* cubic perovskite CsHgF3: r²SCAN mean atomic volume 19 A^3/atom; vs experiment: volume 19.09 Å³/atom (diffraction)
* Ba2Zn2Sn (Cmmm): r²SCAN mean atomic volume 31 A^3/atom
* C6H12CuN2O4 (P2_1/c, monoclinic): r2SCAN+rVV10 mean atomic volume 8 A^3/atom; vs experiment: volume 8.45 Å³/atom (123 K, diffraction)
* barium bromapatite (Ba5(PO4)3Br): r²SCAN mean atomic volume 17 A^3/atom; vs experiment: volume 16.92 Å³/atom (293 K, diffraction)